Calculations on HfSnS3 [Pnma] with r2SCAN+rVV10 yield an average volume per atom of 22.1 Å³/atom. In the lab, it shows a volume of 23.42 Å³/atom (diffraction).
Calculations on the CaCuLuS3 (100) surface [Pnma, no. 62] with r2SCAN yield a γ_surf of 0.71 J/m2.
Calculations on Sr21B6N20 [Pm] with r2SCAN yield a theoretical E_gap of 0.66 eV.
With r2SCAN, we obtain for NaO6RhSi2 [C2/c, no. 15] a shear modulus of elasticity of 72 GPa.
Calculations on NiPd2Tc3 [P2_1/m, no. 11] with r2SCAN yield an average volume per atom of 13.8 Å³/atom.
Calculations on F2Zn [Fm-3m, no. 225] with HSE06 yield a theoretical lowest direct bandgap of 6.99 eV. In experiments on F2Zn (P42/mnm), the band gap is 7.0 eV.
With r2SCAN, we obtain for the Ga4Mn3 (11-2) surface [C2/m, no. 12] a γ_surf of 1.04 J/m2.
With r2SCAN, we obtain for Ge2O6Ti [C2/c, no. 15] a shear modulus of elasticity of 54 GPa and a Young's modulus (Y) of 137 GPa.
With r2SCAN+rVV10, we obtain for Au2S2Sr [I4_1/amd, no. 141] a shear modulus of elasticity of 15 GPa and a Young's modulus (Y) of 41 GPa.
Calculations on chlorine substituting for sulfur in ordered Mg0.5Cd0.5S [R-3m, no. 166] with a hydrogen-like model (on r2SCAN+rVV10's band mass) (remark: a hydrogen-like estimate) yield a HSE06 ionization energy of the deepest defect level, measured from the nearer band edge of 0.01 eV and a HSE06 chlorine donor ionization energy of 0.01 eV.
Calculations on Ag2BaGeS4 [I-42m, no. 121] with an optimally tuned hybrid (PBE-based) yield a tuned fraction of short-range exact exchange of 28.3 % and a spread Ω of the Wannier function used in the optimal tuning of 2.41 Å².
With r2SCAN, we obtain for mu-phase Ni6Ta7 a theoretical E_gap of 0.00 eV.
Calculations on Ca2S4Si [Pnma, no. 62] with r2SCAN+rVV10 yield a shear modulus of elasticity of 21 GPa and a Young's modulus (Y) of 55 GPa.
Calculations on In3Mo2Se3Te4 [P-6, no. 174] with r2SCAN+rVV10 yield an average volume per atom of 29.0 Å³/atom.
Calculations on the (010) surface of BeGe20Si10N40 [Pm] with r2SCAN yield a γ_surf of 1.94 J/m2.
Calculations on the (001) surface of In3O2(OH)4F [P21/m] with HSE06, as a correction to r2SCAN+rVV10 yield a HSE06-calculated ionization energy (IE) of 9.32 eV and an electron affinity χ of the lowest-energy surface calculated with HSE06 of 5.21 eV.
Calculations on the Ni13Si3 (111) surface [Im-3m, no. 229] with r2SCAN yield a work function of 4.96 eV.
With r2SCAN+rVV10, we obtain for Cl5Cs3CuLi [Pnma, no. 62] a stabilisation energy of the self-trapped hole relative to the delocalised hole of 0.64 eV and a hole polaron level above the VBM of 1.42 eV.
Calculations on BBaBiO6Te [R3, no. 146] with r2SCAN yield an average volume per atom of 16.1 Å³/atom.
Calculations on Cd3Zn7Al4Se15 [P1] with r2SCANh yield a theoretical E_gap of 2.84 eV.
Calculations on AgGeNaS2Se [Cc, no. 9] with HSE06 yield a theoretical lowest direct bandgap of 2.37 eV and a theoretical SOC-corrected band gap of 2.27 eV.
With r2SCAN, we obtain for the (100) surface of VW4Ge3 [I4/mcm] a γ_surf of 1.69 J/m2.
Calculations on BaHfP2 [P4/nmm, no. 129] with HSE06 yield a theoretical E_gap of 0.00 eV.
With a hydrogen-like model (on r2SCAN's band mass), we obtain for lithium substituting for magnesium in rocksaline MgN2W (remark: a hydrogen-like estimate) an acceptor charge transition level referenced to the VBM of 0.03 eV and a distance of the deepest charge transition level from the closer band edge of 0.03 eV.
With HSE06, we obtain for In2O5Si [Pnnm, no. 58] an average volume per atom of 14.3 Å³/atom.
Calculations on CuMgZn8S9I [Pmc21] with r2SCAN+rVV10 yield an average volume per atom of 20.7 Å³/atom.
Calculations on Ba4Y3H17 [R-3] with r2SCAN yield a theoretical E_gap of 3.31 eV.
With r2SCAN, we obtain for Mn3Nb8O16 [Pmna, no. 53] a density of 5.92 g/cm^3 and a density of states at the Fermi level of 0.225 per eV per atom.
With r2SCAN, we obtain for Ba15Sc16Ir4O45 [C2/m] an average volume per atom of 14.2 Å³/atom.
Calculations on Ba3HN2O2P [Pnma, no. 62] with r2SCAN yield a density of 5.42 g/cm^3, an energy relative to competing phases of -43 meV per atom and an energy of cohesion of 4.85 eV/atom.
Calculations on the (0001) surface of Cs4Cu21Au15 [P-3m1] with r2SCAN+rVV10 yield a γ_surf of 0.09 J/m2.
Calculations on the Ca2Pd6Si (10-14) surface [R-3m, no. 166] with LDA yield a work function of 4.49 eV.